Simulation summary

Crystal, Space group, Case, Method, Remark, Result, measured
ZnVPO6, Cm, -, MACE-MPA-0 (machine-learned potential), -, V/N 12 A^3/atom, -
Mg₃Nb₆O₁₁, P-3m1, biaxially strained by -0.75% in the (10-10) plane, PET-OMat-S (machine-learned potential), -, V/N 12 A^3/atom, unstrained Mg3Nb6O11 (P-3m1): volume = 11.80 Å³/atom (diffraction)
SnSiC₂, Pmm2, -, rev-vdW-DF2, -, density of states within about 0.2 eV of the Fermi energy 0.340 states/eV per atom; mean Fermi velocity ⟨v_F⟩ 6.531 10⁵ m/s, -
PbH₃Br, Cmc2₁, pressurized to 2.5 GPa, HSE06+D3, -, V/N 17 A^3/atom, -
Zr₂MnPt₉, P4/mmm, -, AM05, doubtful: it includes the strain energy of another functional's geometry, ΔE_f -0.8 eV per atom, -
CdHgSSe, Ima2, -, Stillinger-Weber (force field), -, bulk elastic modulus 58 GPa, -
Ga₄NPAs₂, P3m1, -, hybrid DFT (HSE06), -, theoretical energy band gap 0.0 eV, -
GePbMg2O4, Pmm2, -, r2SCAN+rVV10, -, ρ_calc 5.009 g/cm^3; mean distance to the closest neighbouring atom 2.019 angstrom; cell length a 5.431 angstrom; lattice parameter b 5.455 angstrom; lattice parameter c 4.391 angstrom; avg. NN distance at the Ge site (4 neighbors) 2.058 angstrom, -
Li₃NbS₂Se₂, Cmm2, biaxially strained by -0.8% in the (100) plane, DFT-PBEsol, -, strain energy per atom 0.336 meV atom⁻¹; mean in-plane normal stress in the tension-positive convention -0.163 GPa, -
BaAgSeF, P4/nmm, -, DFT-PBEsol, -, cell length a 4.302 angstrom; lattice parameter c 9.273 angstrom; ρ_calc 6.642 g/cm^3; mean distance to the closest neighbouring atom 2.675 angstrom, -
LaAlF6, Fm-3m, +1% uniaxial strain along [110], hybrid DFT (HSE06), -, theoretical minimum direct band gap 9.257 eV; strain energy per atom 0.278 meV atom⁻¹; stress along the uniaxial loading direction (positive for tension) 0.507 GPa, -
platinum(IV) selenide (PtSe₂), P6₃/mmc, -, PET-OMAD-S (machine-learned potential), doubtful: it includes the strain energy of another functional's geometry, total energy with respect to the P21/c structure 290.1 meV atom⁻¹, -
copper germanium sulphide (Cu₂GeS₃), Imm2, biaxially strained by +0.5% in the (001) plane, vdW-DF3-opt1, -, theoretical energy band gap 0.0 eV, unstrained Cu2GeS3 (Cc): band gap = 1.59 eV (exciton photoluminescence)
potassium trifluorocobaltate(II) (KCoF₃), P4/mmm, +1.5% uniaxial strain parallel to [001], r2SCAN+rVV10, -, net magnetic moment μ 0.0 μB per atom, -
TiMo₂SSe₅, P3m1, -, DFT (LDA), doubtful, density of states within about 0.2 eV of the Fermi energy 0.476 states/eV per atom, -
NiPt₂, Cmmm, -, PET-OMat-S (machine-learned potential), -, ΔE_f -0.1 eV per atom, -
CuGaOSe, P3m1, pressurized to 2.5 GPa, DFT (r2SCAN), -, relative volume change -3.058 %, -
Hf₆ZnAl₅, Cmmm, -, DFT (r2SCAN), -, ρ_calc 9.560 g/cm^3; mean distance to the closest neighbouring atom 2.938 angstrom; cell length a 4.240 angstrom; lattice parameter b 12.72 angstrom; lattice parameter c 8.184 angstrom; average distance from the Hf site to its first coordination shell 3.030 angstrom, -
Fe₂CoPt₂Ni₃, Pmmm, pressurized to 16 GPa, DFT (r2SCAN), -, d_max from Co to its first coordination shell 2.550 angstrom; relative volume change -6.141 %, -
TiIr, Pmma, -, WC, -, theoretical energy band gap 0.0 eV, "TiIr (phase not stated): band gap = 0 eV (a metal, no gap)"
Zr2TiBi, Cmcm, -2.25% uniaxial strain along [001], DFT-PBEsol, -, V/N 22 A^3/atom, -
Cd₃SbBr₃, Pm-3m, -, DFT (LDA), -, spectral reflectance at 589 nm 30.38 %; 589 nm refractive index 2.850; k (589 nm) 1.246; 193 nm refractive index 1.418; k (193 nm) 1.127, -
TiCo2CuAlGa, Pmm2, Pmm2 order with 0% unlike pairs, DFT-PBEsol, -, ΔE_f -0.4 eV per atom, -
Ga₄N₃P, R3m, -, DFT-PBEsol, -, density of states within about 0.2 eV of the Fermi energy 0.069 states/eV per atom, -